Mg₃PN₃ in No. 194, at the lattice parameters of Mg₃BN₃ / PET-OMat-S (machine-learned potential) / c44: 76.86 GPa / ν_VRH: 0.341 / polycrystalline longitudinal sound velocity: 7.848 km s⁻¹ / polycrystalline transverse sound velocity: 3.859 km s⁻¹ / elastic Debye temperature θD: 553.5 K
C22H18B2 in P21/c, at 8 GPa / HSE06+D3 / lattice parameter a: 3.459 angstrom / cell length b: 9.655 angstrom / length of lattice vector c: 17.80 angstrom / theoretical density: 1.701 g/cm³ / mean NN distance: 1.159 angstrom / minimum first-shell distance around H: 1.074 angstrom
TiW2AlC2 in P63/mmc, -1.5% biaxial strain in the (0001) plane / SevenNet-l3i5 (machine-learned potential) / average volume per atom: 12.3 Å^3/atom
Fe₃CoMn₂ in No. 12, under biaxial strain of +1.6% in the (001) plane, other dimensions fixed / r2SCAN / calculated bandgap energy: 0.00 eV
Ba₂CuSi₂O₇ in No. 113, at a pressure of 4 GPa / HSE06 / lattice parameter a: 8.232 angstrom / length of lattice vector c: 5.202 angstrom / theoretical density: 4.771 g/cm³ / mean NN distance: 1.804 angstrom / minimum first-shell distance around O: 1.594 angstrom / longest O bond length in the first coordination shell: 1.663 angstrom; vs observed: Ba2CuSi2O7 (P-421m) at ambient pressure: a = 8.284, c = 5.313 Å (diffraction)
Nb₃Ru₄Pt in No. 139 / PET-OMat-S (machine-learned potential) / c11: 366.7 GPa / c12: 123.1 GPa / c13: 195.1 GPa / c33: 275.9 GPa / c44: 99.24 GPa
MoCu₃Al₆ in No. 156 / mBEEF (remark: doubtful: it includes the strain energy of another functional's geometry) / E_form: -0.18 eV/atom
Pd₅Cu₃ in No. 123, at the lattice parameters of Au₅Cu₃ / LDA / density of electronic states g(E) within roughly 0.2 eV on either side of the Fermi level: 1.228 states/eV per atom
NbW₂B₆ in No. 166 / WC / density of electronic states g(E) within roughly 0.2 eV on either side of the Fermi level: 0.325 states/eV per atom
WCo₄Rh₄ in No. 8 / r2SCAN / net magnetic moment μ: 0.91 μ_B/atom
C₄H₁₆Cl₆N₂Pt in No. 71 / r²SCAN+D3(BJ) / longest Pt bond length in the first coordination shell: 2.341 angstrom
Ti₂TaMo₅ in No. 123 / r2SCAN / average volume per atom: 15.9 Å^3/atom